First-principles data

compound, space group, system, theory, remark, result, experiment
zirconium niobium carbide ZrNbC2, R-3m, "(10-14) face, sites: 1", "RPA, on RPBE's structures", -, RPA adsorption energy of H -0.02 eV; ΔE_ads of OH at the RPA level -0.38 eV; atomic hydrogen adsorption energy minus OH adsorption energy within the random-phase approximation (RPA) 0.36 eV, -
barium strontium magnesium oxide Ba24Sr11MgO36, Pm, -, r2SCAN0, -, formation energy from the elements -2.78 eV atom⁻¹, -
Ca4Zr3TaV8O32, I-42m, -, r²SCAN, -, shear modulus of elasticity 58 GPa; Young's modulus 155 GPa, -
Cs8Hg7MnH8F48, Cm, (1 1 0) face, r²SCAN, perhaps lowered by a distortion, surface energy 0.20 J m⁻², -
ordered In0.125Ga0.875As, F-43m, O_i defect, "the study of a defect (r2SCAN, against HSE06's band edges)", -, "ΔEf of the defect at midgap under optimal growth conditions for its formation 1.91 eV; ΔEf of the interstitial (EF at mid-gap, μ of the pure element) -0.96 eV", -
scandium magnesium carbide Sc6Mg2C, Fm-3m, -, r²SCAN, the magnetic order is undecided, largest atomic magnetic moment 0.04 μB; Js 0.03 T; absolute DOS spin polarization at EF 42 %, -
pyrite-type NiP2, -, Cl_i defect, r²SCAN, with one P atom pushed out of its site, relaxation volume Ω_rel of an interstitial chlorine atom 26.2 Å³, -
ordered Sr0.25Ca0.75O, I4/mmm, -, HSE06, -, computed energy band gap 5.08 eV, -
Li6Er(BO3)3, P21/c, -, r²SCAN, may include the filling of a band, Li extraction potential at the weakest-binding occupied site 4.68 V; Eb of the most loosely bound Li atom 4.68 eV, -
CuTeSe, P213, (2 1 0) face, r2SCAN+rVV10, -, work function 5.04 eV, -
gratonite Pb9As4S15, -, -, HSE06, -, computed energy band gap 2.21 eV, "band gap 1.59 eV (gratonite, powder, diffuse reflectance spectroscopy)"
Zr-Ni-Pd compound Zr2Ni2Pd, P4/mbm, -, r²SCAN, -, K0 161 GPa, -
Mg-Cu-In compound Mg11Cu4In9, Cmmm, -, r²SCAN, -, net magnetization 0.00 μ_B/atom, -
ordered Hg0.25Cd0.75S, P-43m, Mg_i defect, "the study of a defect (r2SCAN+rVV10, against HSE06's band edges)", -, "ΔEf of the defect at midgap under optimal growth conditions for its formation 1.03 eV; ΔEf of the interstitial (EF at mid-gap, μ of the pure element) -1.88 eV", -
yttrium thorium antimonide Y3ThSb4, Cmmm, (2 0 1) face, r2SCAN+rVV10, -, work function 3.65 eV, -
indium sulfide In2S3, I41/amd, "start: r²SCAN, carriers: electrons", "G0W0@r2SCAN, with spin-orbit coupling where it matters, averaged at 300 K, over all directions", -, ⟨me*⟩ (G₀W₀) 0.19 m_e, -
Ca2Au6Sb, P-3m1, compare: mixture, BEEF-vdW, -, E_f (BEEF-vdW) -0.526 eV atom⁻¹; standard deviation σ_BEEF of the formation energy E_f 0.104 eV atom⁻¹; spread of ΔE = E − E(competing-phase mixture) 28 meV per atom; fraction of the ensemble in which it is lower in energy than the mixture of competing phases 33 %, -
CrNi31, I4/mmm, -, r²SCAN, -, largest atomic magnetic moment 2.55 μB; Js 0.86 T; absolute DOS spin polarization at EF 68 %; magnetic energy difference ΔE = E_other − EFM (lowest-energy other order) 38 meV per magnetic atom, -
Co-Pd compound CoPd3, Pnma, -, r²SCAN, -, density 11.01 g cm⁻³; ΔE vs. competing phases 39 meV per atom; crystal binding energy relative to isolated atoms 4.24 eV atom⁻¹; DOS at the Fermi level 0.61 per eV per atom, -
Cu3SbTe4, I-42m, -, r2SCAN+rVV10, -, particle elongation (Gibbs–Wulff construction) 1.01; equilibrium crystal shape (ECS) flatness 1; percentage area of the main crystallographic form in the equilibrium habit 41 %; Wulff-shape surface energy Σγ_hkl A_hkl/ΣA_hkl 0.428 J m⁻²; energy of formation of a 5 nm nanocrystal 0.029 eV atom⁻¹; sphericity of the Wulff shape 0.95, -
Ac-Ir compound Ac2Ir, Pnma, -, r²SCAN, -, computed energy band gap 0.00 eV, -
tantalum selenide TaSe4, P4/mcc, -, PBEsol, -, formation energy from the elements -0.55 eV atom⁻¹, -
perovskite SrBiO3, -, (0 1 0) face, "band alignment (HSE06, as a correction to r2SCAN)", about 0.4 eV more on a face of like energy, ΔEc relative to GaAs (HSE06) -0.04 eV, -
Zr3Ru4In, R-3m, (11-20) surface, PET-MAD, -, MLIP molecular adsorption energy of H2O (MLIP-relaxed structures) -1.01 eV, -